Calculated properties

Ta4VWRu2 (space group I4/mmm); r2SCAN+rVV10; V/N 15.8 Å³/atom
WI4F2 (space group I4/mmm), spin-unpolarized; rev-vdW-DF2; V/N 33.3 Å³/atom
K4Li5Au (space group I4/mmm); DFT-r2SCAN; V/N 39.4 Å³/atom
Nb6HgIn (space group I4/mmm); DFT-r2SCAN; V/N 18.7 Å³/atom
Tl4AuTe2I (space group I4/mcm); DFT-r2SCAN; V/N 33.8 Å³/atom
Li6SrRh2 (space group P6/mmm); DFT-r2SCAN; V/N 17.6 Å³/atom
LuCd2InS4 (space group P-3m1); DFT-HSE06; V/N 25.4 Å³/atom
Ba2Rh3PdH (space group R3m); DFT-r2SCAN; V/N 18.4 Å³/atom
cubic strontium tin oxide (space group Pm-3m); DFT-HSE06; V/N 13.3 Å³/atom [measured: SrSnO3 (Pnma): volume 13.07 Å³/atom (diffraction)]
chalcopyrite zinc tin diphosphide (space group I-42d); r2SCAN+rVV10; V/N 22.4 Å³/atom
(NF3)(BrF5) (space group Cmc21); r2SCAN+D4; V/N 14.4 Å³/atom
Ca2Al3Si (space group P-6m2); DFT-r2SCAN; V/N 23.9 Å³/atom
CdSn5Te6 (space group P3m1); r2SCAN+rVV10; V/N 33.0 Å³/atom
La3Mg2Ag3Cd (space group Amm2); DFT-r2SCAN; V/N 26.0 Å³/atom
bromine trichloride (space group R-3); r2SCAN+rVV10; V/N 28.6 Å³/atom
Nb3Pd8In7 (space group P4/mmm); DFT-r2SCAN; V/N 17.4 Å³/atom
Hg3Te2F2 (space group I213); r2SCAN+rVV10; V/N 25.3 Å³/atom
Re3Al (space group P63/mmc); DFT-r2SCAN; V/N 14.6 Å³/atom
CaPd2CuH (space group P4/mmm); DFT-PBE; V/N 14.0 Å³/atom
RbTaB2O6 (space group Ima2); DFT-r2SCAN; V/N 14.1 Å³/atom
Cs4(N3)3Br (space group P4/mbm); DFT-r2SCAN; V/N 24.4 Å³/atom
Ti3Pd2Si3 (space group Cmcm); DFT-r2SCAN; V/N 15.0 Å³/atom
Pb3SnS3I2 (space group P3m1); r2SCAN+rVV10; V/N 30.4 Å³/atom
SrAg2PbSe4 (space group I222); r2SCAN+rVV10; V/N 26.8 Å³/atom
Ag4SiO4 (space group P42/n); DFT-r2SCAN; V/N 14.5 Å³/atom [measured: volume 14.75 Å³/atom (diffraction)]
RbGaH4 (space group P4/nmm); DFT-PBEsol; V/N 15.9 Å³/atom
Pb4HgTe5 (space group I4/m); r2SCAN+rVV10; V/N 32.9 Å³/atom
OsBe3 (space group I4/mmm); DFT-r2SCAN; V/N 9.5 Å³/atom
Ca2Cu12Al5 (space group R-3m); DFT-r2SCAN; V/N 14.5 Å³/atom
NaCaPt2P2 (space group Imm2); DFT-PBE; V/N 19.7 Å³/atom
Pt2Cu2Al (space group I4/mmm); DFT-r2SCAN; V/N 13.3 Å³/atom
KNb2ReSe6 (space group P-6); r2SCAN+rVV10; V/N 25.4 Å³/atom